{"compound": "wurtzite AlN", "space_group": "P63mc", "system": "(10-10) surface, 5.4 Å film", "lab value": "bulk AlN (wurtzite, P63mc): band gap = 6.2 eV (300 K, direct)", "method": "PBE0@PBE", "calculated band gap [eV]": 4.53}
{"compound": "MoWSSe3", "space_group": "P3m1", "system": "neutral S-on-W antisite, 24-atom cell", "method": "r2SCAN+rVV10", "remark": "doubtful: the moment doesn't fit the electron count, so bands are partly filled on this k-mesh", "calculated energy of the lowest unoccupied state relative to the highest occupied state [eV]": 0.000}
{"compound": "3C-metallic silver(001) surface", "system": "8.3 Å thick layer", "method": "DFT-LDA", "near-Fermi-level density of states (DOS, window half-width ≈ 0.2 eV) [states/eV per atom]": 0.283}
{"compound": "CaF2-type nickel disilicide", "lab value": "volume = 13.17 Å³/atom (diffraction)", "method": "DFT (PBE)", "V/N [Å³/atom]": 13.5}
{"compound": "monoclinic CN5Ti6", "space_group": "#10", "method": "DFT (PBEsol)", "near-Fermi-level density of states (DOS, window half-width ≈ 0.4 eV) [states/eV per atom]": 0.378}
{"compound": "cubic Pt3V(111) surface", "space_group": "#221", "system": "9.1 Å thick layer", "method": "DFT (PBE)", "work function Φ [eV]": 5.23}
{"compound": "trigonal CTaV", "space_group": "#156", "method": "DFT (r2SCAN)", "near-Fermi-level density of states (DOS, window half-width ≈ 0.4 eV) [states/eV per atom]": 0.417}
{"compound": "rhombohedral ordered ZnS0.5Se0.5(11-20) surface", "space_group": "#160", "system": "7.8 Å thick layer", "method": "HSE06@PBE", "calculated E_g^dir [eV]": 3.275}
{"compound": "K6MnO4", "space_group": "P63mc", "method": "hybrid DFT (HSE06)", "calculated width of the largest electronic gap close to E_F [eV]": 1.322, "calculated energy of the lowest unoccupied state relative to the highest occupied state [eV]": 1.322, "maximum local spin moment [Bohr magnetons]": 3.888}
{"compound": "orthorhombic ZrSi2 (zirconium disilicide)", "space_group": "#63", "system": "(001) facet, 3.7 Å thick layer", "method": "DFT (r2SCAN)", "near-Fermi-level density of states (DOS, window half-width ≈ 0.2 eV) [states/eV per atom]": 0.484}
{"compound": "rock-salt sodium fluoride(001) surface", "space_group": "#225", "system": "9.0 Å thick layer", "lab value": "bulk NaF (Fm-3m): band gap = 11.5 eV (approximate value)", "method": "DFT (PBE)", "calculated band gap [eV]": 5.81}
{"compound": "cubic Cs2I6NaSc(110) surface", "space_group": "#225", "system": "8.4 Å thick layer", "method": "MACE-MPA-0 (machine-learned potential)", "γ_surf [J m⁻²]": 0.10}
{"compound": "rhombohedral NiPd(11-20) surface", "space_group": "#166", "system": "6.6 Å thick layer", "method": "DFT-LDA", "net magnetization [μB/atom]": 0.53}
{"compound": "monoclinic AgPS3(110) surface", "space_group": "#12", "system": "22.6 Å thick layer", "method": "PBE0@PBE", "IP [eV]": 6.83}
{"compound": "cubic Al2LiNi", "space_group": "#225", "method": "PET-OMat-S (machine-learned potential)", "V/N [Å³/atom]": 12.7}
{"compound": "face-centered cubic elemental rhodium(111) surface", "system": "4.4 Å thick layer", "lab value": "bulk Rh (Fm-3m): band gap = 0 eV (a metal, no gap)", "method": "PBEsol+SOC", "calculated band gap [eV]": 0.00}
{"compound": "tetragonal O8Rb3Ta", "space_group": "#121", "system": "substitutional N on the O site (site 1 of 2), 1/16 substitution", "method": "DFT-LDA", "calculated width of the largest electronic gap close to E_F [eV]": 1.752, "calculated energy of the lowest unoccupied state relative to the highest occupied state [eV]": 1.045}
{"compound": "TiGeO4", "space_group": "Cmmm", "method": "DFT (PBE)", "remark": "doubtful: it includes the strain energy of another functional's geometry", "ΔE_f [eV atom⁻¹]": -2.29}
{"compound": "tetragonal GeMoSi", "space_group": "#107", "system": "substitutional W on the Mo site, 20% W-doped", "method": "DFT (PBE)", "a-axis lattice constant [angstrom]": 3.279, "lattice parameter c [angstrom]": 8.086, "average of the 10 shortest interatomic distances from the doping site [angstrom]": 2.682, "relative change in volume per atom [%]": 0.137}
{"compound": "rhombohedral elemental antimony(0001) surface", "space_group": "#166", "system": "11.0 Å thick layer", "method": "DFT (PBEsol)", "remark": "doubtful: the k-mesh, or the interpolation on it, may be too coarse", "near-Fermi-level density of states (DOS, window half-width ≈ 0.2 eV) [states/eV per atom]": 0.076}
{"compound": "orthorhombic SnO (tin(II) oxide)", "space_group": "#31", "system": "free-standing 2D crystal, layer number N = 1", "lab value": "SnO (P4/nmm): ionisation energy = 4.65 eV (film, p-type, measured in air, photoelectron spectroscopy in air)", "method": "rVV10", "IP [eV]": 5.55}
{"compound": "orthorhombic C3Hf2N2NbTi2", "space_group": "#44", "method": "r2SCAN+rVV10", "near-Fermi-level density of states (DOS, window half-width ≈ 0.4 eV) [states/eV per atom]": 0.297}
{"compound": "cubic Cu8O2SSe", "space_group": "#216", "method": "r2SCAN+D4", "ΔE_f [eV atom⁻¹]": -0.24}
{"compound": "Se6Ti2Zr", "system": "free-standing 2D crystal", "method": "DFT (r2SCAN)", "electron affinity χ [eV]": 5.38}
{"compound": "monoclinic ordered InP0.5As0.5", "space_group": "#8", "method": "PET-OMat-S (machine-learned potential)", "ΔE_f [eV atom⁻¹]": -0.23}
{"compound": "alpha-divanadium pentoxide", "space_group": "#59", "system": "neutral missing vanadium atom, V-rich limit, 28-atom supercell", "method": "PBE+D3(BJ)", "remark": "doubtful", "defect formation energy [eV]": 10.70}
{"compound": "trigonal MoNbSSe3", "space_group": "#156", "system": "substitutional Ta on the Nb site (next to 3 S and 3 Se), 25% Ta-doped", "method": "r2SCAN+D3(BJ)", "a-axis lattice constant [angstrom]": 3.345, "lattice parameter c [angstrom]": 25.52, "average of the 6 shortest interatomic distances from the doping site [angstrom]": 2.520, "relative change in volume per atom [%]": 0.057}
{"compound": "cubic TaW4Y", "space_group": "#216", "system": "substitutional Mo on the Ta site, 1/4 substitution", "method": "DFT (PBE)", "remark": "doubtful: it includes the strain energy of another functional's geometry", "substitutional energy [eV]": 0.87}
{"compound": "trigonal CrMoS2Se2", "space_group": "#156", "method": "r2SCAN+rVV10", "second-order elastic constant C33 [GPa]": 36.14, "second-order elastic constant C44 [GPa]": 7.80, "polycrystalline Poisson's ratio ν (Hill average)": 0.266}
{"compound": "NaNbO3", "space_group": "R3c", "system": "(11-20) surface, 10.8 Å film", "method": "DFT-LDA", "electron affinity χ [eV]": 4.26}
{"compound": "GdGaO3", "space_group": "C2/m", "method": "DFT (PBEsol)", "shortest nearest-neighbor distance [angstrom]": 1.843}
{"compound": "KIn2Ga2", "space_group": "I4/mmm", "system": "(100) surface, 11.5 Å film", "method": "DFT (PBE)", "remark": "doubtful: it includes the strain energy of another functional's geometry", "γ_surf [J m⁻²]": 0.40}